Calculated properties

PBE+D3(BJ) run on CuAlSe2 (R-3m) finished: cell volume per atom = 21.6 Å³/atom; vs experiment: CuAlSe2 (I-42d): volume 21.54 Å³/atom (diffraction)
r2SCAN run on MgSiN2 (P3m1) finished: cell volume per atom = 10.8 Å³/atom
PBE run on Ga3AlO6 (R3) finished: cell volume per atom = 9.8 Å³/atom
rev-vdW-DF2 run on WPt3SSe7 (P3m1) finished: cell volume per atom = 20.9 Å³/atom
r²SCAN+D3(BJ) run on ordered WTaSe3.5Te0.5 (Pm) finished: cell volume per atom = 21.9 Å³/atom
PBEsol run on BAlN2 (C2) finished: cell volume per atom = 8.9 Å³/atom
PBE run on ordered PbS0.5Se0.5 (Pmm2) finished: cell volume per atom = 28.7 Å³/atom
r2SCAN run on isoferroplatinum (Pt3Fe) finished: cell volume per atom = 14.7 Å³/atom; vs experiment: volume 14.42 Å³/atom (diffraction)